PBEsol run on fcc Ir finished: volume = 14.0 Å³/atom [lab value: volume 14.15 Å³/atom (diffraction)]